Calculated properties

cubic Mg3Cu2 (space group P4_132, no. 213) / r2SCAN / modulus of elasticity in shear: 34 GPa / Young's modulus (Y): 89 GPa
La2NiCu2 (space group C2/m) / r2SCAN / atomic volume: 21.9 A^3/atom
orthorhombic CsBa16O16 (space group Cmmm, no. 65) / r²SCAN+rVV10 / mean surface energy of the equilibrium morphology: 0.18 J/m^2 / dominant facet family's share of the equilibrium crystal shape (ECS) area: 71 % / equilibrium crystal shape (ECS) flatness: 5.01 / elongation of the crystal's equilibrium form: 1.05 / sphericity Ψ of the equilibrium particle shape: 0.59 / formation energy ΔE_f for a 5 nm crystallite: -2.590 eV atom⁻¹
monoclinic CuV2O6(001) surface (space group P2_1/c, no. 14) / r2SCAN (remark: may be polar) / surface energy γ: 1.03 J/m^2
MgCu2-type BaPd2(111) surface / r2SCAN / surface energy γ: 0.83 J/m^2
NdIr2Si2 (space group I4/mmm) / r2SCAN (remark: 4f moments left out) / net magnetic moment μ: 0.00 Bohr magnetons per atom
FeCoB8 (space group Fdd2) / r2SCAN / calculated bandgap energy: 0.00 eV
monoclinic RuMo8S15 (space group Cm, no. 8) / r²SCAN+rVV10 / maximum local magnetic moment: 1.74 Bohr magnetons / saturation magnetization: 0.00 T / energetic preference for ferromagnetism over the lowest-lying alternative ordering: -13 meV per magnetic atom
cubic LaCuO3 / r²SCAN+U+rVV10 / modulus of elasticity in shear: 114 GPa / Young's modulus (Y): 288 GPa
monoclinic Cs3GeTe3 (space group C2/c, no. 15), non-spin-polarized / r²SCAN+rVV10 / atomic volume: 43.5 A^3/atom; vs expt.: Cs3GeTe3 (C2/c): volume 43.44 Å³/atom (diffraction)
RbCa2Th2Ti4VO16 (space group P-1) / r2SCAN / modulus of elasticity in shear: 52 GPa / Young's modulus (Y): 136 GPa
monoclinic ZnInAlO4 (space group P2/m, no. 10) / HSE06 / calculated smallest direct gap: 3.99 eV
NiCu5Ge2 (space group P4/mmm) / r2SCAN / E_form: 0.00 eV atom⁻¹
orthorhombic Na2LiTlP2O7 (space group C222_1, no. 20) / r²SCAN+rVV10 / mass density: 4.28 g/cm³ / energy above the convex hull of competing phases: 20 meV/atom / crystal binding energy relative to isolated atoms: 4.86 eV atom⁻¹
monoclinic MgAl2SnN4 (space group Pc, no. 7) / r²SCAN+rVV10 / mass density: 4.40 g/cm³ / energy above the convex hull of competing phases: 8 meV/atom / crystal binding energy relative to isolated atoms: 5.11 eV atom⁻¹
half-Heusler NbRuSb / r2SCAN / B_0: 182 GPa